Computed values

DFT-PBEsol gives CsFeS2 (Immm) (+1% [010] uniaxial strain) a magnetic moment of 0.00 μB/atom. PBE+U predicts that K3NiF5 (P4/mbm) has a magnetic moment of 0.22 μB/atom. DFT-PBE gives MgVPCl (P4/mmm) (-2.25% biaxial strain in the (001) plane, other dimensions held) a magnetic moment of 0.00 μB/atom. DFT-PBEsol predicts that VMoO5 (P4/n) ([001], [110] shear strain component = +3.6%) (remark: doubtful: the cells may differ in a second way, such as a distortion that only some of them made, so their differences needn't come from the stated change) has a magnetic moment of 0.09 μB/atom. DFT-r2SCAN predicts that Na4MnCu3F12 (Im-3m) has a magnetic moment of 0.28 μB/atom. PBE+U gives SrNiMn3O8 (R-3m) a magnetic moment of 0.85 μB/atom. DFT-PBEsol gives LiMnSb2 (P4/nmm) a magnetic moment of 0.00 μB/atom. DFT-PBEsol predicts that MnFe2Ni9 (P-3m1) (-1.5% [11-20] uniaxial strain) has a magnetic moment of 1.19 μB/atom. DFT-r2SCAN predicts that VRu2NiSi4 (Pm) (using the HfRu2NiSi4 cell parameters) has a magnetic moment of 0.22 μB/atom. DFT-PBE predicts that TbNi4Si (Cmmm) (-0.5% biaxial strain in the (001) plane) has a magnetic moment of 1.02 μB/atom. DFT-PBEsol gives ordered Sr0.5Ca0.5RuO3 (P4/mmm) (P = 8 GPa) (remark: doubtful) a magnetic moment of 0.33 μB/atom. PBE+U gives CdV3PbO9 (Cc) a magnetic moment of 0.07 μB/atom. Measurements on VCo2Sn (Fm-3m) find a saturation moment per atom of 0.302 μB (L2_1 Heusler). DFT-PBE predicts that Heusler VCo2Sn has a magnetic moment of 0.75 μB/atom. PBE+U gives GdPb2Sn3 (P-421m) a magnetic moment of 1.26 μB/atom. DFT-PBEsol predicts that MnS2 (Fd-3m) has a magnetic moment of 0.94 μB/atom. DFT-PBEsol gives Li2FeO3 (C2/m) a magnetic moment of 0.33 μB/atom. PBE+U predicts that NaVO2F2 (P21/m) has a magnetic moment of 0.00 μB/atom. As measured, NaCrSe2 (R-3m) has a saturation moment per atom of 0.75 μB (single crystal, in a saturating field, 2 K, SQUID magnetometry). mBJ gives NaCrSe2 (C2/m) (remark: not the ground state) a magnetic moment of 0.00 μB/atom. DFT-PBE gives Fe3CoPt4Ni4 (Pmm2) (+1% [100] uniaxial strain) a magnetic moment of 1.26 μB/atom. DFT-PBEsol predicts that WCr3O8 (Cmmm) (+1.6% biaxial (001) strain at constant perpendicular cell length) has a magnetic moment of 0.66 μB/atom. DFT-PBE predicts that CoMn (Pm-3m) has a magnetic moment of 2.03 μB/atom. DFT-PBEsol predicts that LaNi4Cu (P-6m2) has a magnetic moment of 0.10 μB/atom. DFT-PBE gives Cr4GaS8 (F-43m) (on the lattice of V4GaS8) a magnetic moment of 0.84 μB/atom. DFT-PBEsol predicts that Mn3Ni6InGa2 (P-3m1) (under biaxial strain of -1.2% in the (0001) plane) has a magnetic moment of 1.01 μB/atom.